DFT results

According to DFT (PBE), HfTa2NbO8 (Imm2) has a mean atomic volume of 12.2 Å3/atom.
According to DFT (PBEsol), Y2Sc2GaN5 (R3m) (-1% biaxial strain in the (0001) plane) has a conduction-band effective mass of 0.26 m₀.
According to DFT (PBE), ordered Zn0.5Cd0.5SnO3 (R3) has a calculated electronic band gap of 0.86 eV.
At the DFT (PBE) level, LaIrGe3 (I4mm) (at 4 gigapascals) shows a mean atomic volume of 19.6 Å3/atom.
At the DFT (PBEsol) level, CoSbS (P2_13) (-2.4% biaxial strain in (001), no Poisson relaxation) shows a lowest optical phonon frequency at Γ (imaginary shown as negative) of 117.5 cm⁻¹.
According to HSE06@PBE, In3Ga3Al2N8 (P3m1) has a calculated electronic band gap of 1.44 eV.
As measured, InP (F-43m) has a volume of 25.41 Å³/atom (diffraction). At the r2SCAN+D3(BJ) level, wurtzite InP (P63mc) shows a mean atomic volume of 25.4 Å3/atom.
According to DFT-LDA, Hg2Sb2Te5 (P3m1) (P3m1 configuration, 29% heteroatomic pairs) has an electronic density of states near the Fermi level (within about 0.4 eV) of 0.431 states/eV per atom.
According to MACE-MPA-0 (machine-learned potential), cubic PbHfO3 (Pm-3m) has a lowest optical phonon frequency at Γ (imaginary shown as negative) of -105.4 cm⁻¹.
According to PET-OMAD-S (machine-learned potential), 2H-SiC (P6_3mc) (starting from the wurtzite structure) has a C44 of 155.6 GPa and an energy relative to the P63mc phase of 4.66 meV/atom.
According to DFT (PBEsol), Sn2CO6 (C222) has a unit-cell edge length a of 5.392 Å, a unit-cell edge length b of 9.055 Å, a unit cell dimension c of 6.042 Å, a crystal density of 3.889 g/cc and an average nearest-neighbor distance of 1.630 Å.
According to PBE+D3(BJ), ordered W0.75Mo0.25SeTe0.75S0.25 (Pm) (sheared by +1.12% between the [100] and [010] axes) has an average nearest-neighbor distance of 2.547 Å, a shortest Se–X distance (X in the first shell) of 2.526 Å and a largest Se–ligand distance in the first coordination shell of 2.553 Å.
According to DFT (PBE), ScYN2 (P3m1) has an orientationally averaged effective hole mass (harmonic average) of 0.460 m₀, a Hill-averaged shear modulus GH of 50.01 GPa, a Hill Young's modulus EH of 133.0 GPa, a C11 of 184.7 GPa and a C12 of 137.2 GPa.
At the DFT (PBE) level, ScFe5 (P6/mmm) shows a ΔEf of -0.07 eV atom⁻¹.
According to optB86b-vdW+U, Mg2SSe (R3m) has a calculated lowest direct bandgap of 2.695 eV.
In experiments on ZnSe (F-43m) at ambient pressure, the volume is 22.76 Å³/atom (diffraction). At the DFT (PBE) level, sphalerite ZnSe (at 3 gigapascals) shows a mean atomic volume of 22.5 Å3/atom.
According to rev-vdW-DF2, an atomically thin sheet of SbSBr (same cell size and shape as NiSBr) has a work function φ of 5.94 eV.
At the vdW-DF level, ZrWSe3Te (P3m1) shows an electronic density of states near the Fermi level (within about 0.2 eV) of 0.332 states/eV per atom.
According to DFT (PBE), ordered In0.5Ga0.5P0.5Sb0.5 (Pmm2) has a bulk elastic modulus of 50 GPa.
According to GFN1-xTB (tight binding), PbSi4C5 (R3m) (+2.4% biaxial strain in (0001), no Poisson relaxation) has an orientationally averaged effective hole mass (harmonic average) of 1.465 m₀, a strain energy of 19.32 meV/atom and a ⟨σ∥⟩ (tension positive) of 9.912 GPa.
According to SevenNet-0 (machine-learned potential), ordered ScTa0.5Nb0.5O4 (P2) (-2.25% uniaxial deformation along [001]) has a strain energy of 3.637 meV/atom and a uniaxial tensile stress (negative in compression) of -4.223 GPa.
At the optB86b-vdW level, ScAlN2 (P4/mmm) (+3% shear strain between [100] and [001]) shows an orientationally averaged effective hole mass (harmonic average) of 0.324 m₀, a strain energy of 5.667 meV/atom and a τ of 6.017 GPa.
At the TPSS level, an atomically thin sheet of BiGaS3 shows an E_vac − E_CBM of 4.17 eV.
According to PBEsol+D3, ordered HgS0.25Te0.75 (Pmm2) has a ΔEf of -0.13 eV atom⁻¹.